## wurtzite MgSe [P63mc]
r2SCAN+rVV10 results
remark: without LO-TO splitting
highest optical phonon frequency at Γ: 299 cm^-1

## BaWO4 [P21/c]
r2SCANh results
remark: without LO-TO splitting
highest optical phonon frequency at Γ: 943 cm^-1
lab value: BaWO4 (scheelite, I41/a): highest zone-centre phonon = 926 cm⁻¹ (single crystal, 300 K, Raman scattering)

## MgTiN2 [R-3m]
r2SCAN meta-GGA results
remark: without LO-TO splitting
highest optical phonon frequency at Γ: 697 cm^-1

## Cu2CdGeSe2S2 [Pmn21]
r2SCAN meta-GGA results
remark: without LO-TO splitting
highest optical phonon frequency at Γ: 358 cm^-1

## ScIn3S6 [R3]
r2SCAN meta-GGA results
remark: without LO-TO splitting
highest optical phonon frequency at Γ: 337 cm^-1

## Ag4Mn3O8 [R32]
r2SCAN+U results
remark: without LO-TO splitting
highest optical phonon frequency at Γ: 629 cm^-1

## Li3Nb3TeO12 [P1]
r2SCAN meta-GGA results
remark: without LO-TO splitting
highest optical phonon frequency at Γ: 911 cm^-1

## Gd2Mo4O15 [P-1]
r2SCAN+U results
remark: without LO-TO splitting
highest optical phonon frequency at Γ: 1024 cm^-1

## Sr2SiO4 [Cmc21]
r2SCAN0 results
remark: without LO-TO splitting
highest optical phonon frequency at Γ: 941 cm^-1

## monoclinic perovskite BiScO3
r2SCANh results
remark: without LO-TO splitting
highest optical phonon frequency at Γ: 672 cm^-1

## YF3 [P-3c1]
r2SCAN0 results
remark: without LO-TO splitting
highest optical phonon frequency at Γ: 497 cm^-1
lab value: YF3 (Pnma): highest zone-centre phonon = 514 cm⁻¹ (295 K, polarized Raman)

## MnNbCl6 [P-31c]
r2SCAN+U results
remark: without LO-TO splitting
highest optical phonon frequency at Γ: 352 cm^-1

## chalcopyrite MgSiP2 [I-42d]
r2SCANh results
remark: without LO-TO splitting
highest optical phonon frequency at Γ: 489 cm^-1

## Mg3Sn2O7 [Cmc21]
r2SCANh results
remark: without LO-TO splitting
highest optical phonon frequency at Γ: 727 cm^-1

## BaCu2SnS4 [P3121]
r2SCAN+rVV10 results
remark: without LO-TO splitting
highest optical phonon frequency at Γ: 365 cm^-1

## BiSbTeSe2 [R3m]
r2SCAN+rVV10 results
remark: without LO-TO splitting
highest optical phonon frequency at Γ: 186 cm^-1
lab value: highest zone-centre phonon = 186.6 cm⁻¹ (5 K, polarised Raman scattering)

## Li3Bi2(BO3)3 [P21/c]
r2SCANh results
remark: without LO-TO splitting
highest optical phonon frequency at Γ: 1428 cm^-1

## wurtz-stannite Li2CdGeO4
r2SCANh results
remark: without LO-TO splitting
highest optical phonon frequency at Γ: 790 cm^-1

## triclinic Gd2Si2O7
r2SCAN meta-GGA results
remark: without LO-TO splitting
highest optical phonon frequency at Γ: 1026 cm^-1

## Mg3MoO6 [R3]
r2SCANh results
remark: without LO-TO splitting
highest optical phonon frequency at Γ: 811 cm^-1

## Y3GaS6 [Cmc21]
r2SCAN meta-GGA results
remark: without LO-TO splitting
highest optical phonon frequency at Γ: 373 cm^-1

## GdVO4 [I41/amd]
r2SCAN+U results
remark: without LO-TO splitting
highest optical phonon frequency at Γ: 904 cm^-1
lab value: highest zone-centre phonon = 884 cm⁻¹ (Raman)

## InSe2 [C2/m]
r2SCAN+rVV10 results
remark: without LO-TO splitting
highest optical phonon frequency at Γ: 264 cm^-1

## Ba2Nb2O7 [P-1]
r2SCAN meta-GGA results
remark: without LO-TO splitting
highest optical phonon frequency at Γ: 871 cm^-1

## ordered Mg0.5Hg0.5SiP2 [I-4]
r2SCANh results
remark: without LO-TO splitting
highest optical phonon frequency at Γ: 489 cm^-1

## BaCdO2 [Pnma]
r2SCAN meta-GGA results
remark: without LO-TO splitting
highest optical phonon frequency at Γ: 483 cm^-1

## YSnF7 [P21]
r2SCAN0 results
remark: without LO-TO splitting
highest optical phonon frequency at Γ: 662 cm^-1

## In2TeO6 [P321]
r2SCAN meta-GGA results
remark: without LO-TO splitting
highest optical phonon frequency at Γ: 769 cm^-1

## Fe3CrV4O16 [C2]
r2SCAN+U results
remark: without LO-TO splitting
highest optical phonon frequency at Γ: 950 cm^-1

## ordered Mg0.8Hg0.2S [Cmc21]
r2SCANh results
remark: without LO-TO splitting
highest optical phonon frequency at Γ: 381 cm^-1

## Dy2Pt2O7 pyrochlore
PBE0 results
remark: without LO-TO splitting
highest optical phonon frequency at Γ: 732 cm^-1

## clinopyroxene MgGeO3 [C2/c]
r2SCAN meta-GGA results
remark: without LO-TO splitting
highest optical phonon frequency at Γ: 858 cm^-1
lab value: highest zone-centre phonon = 859 cm⁻¹ (powder, micro-Raman spectroscopy)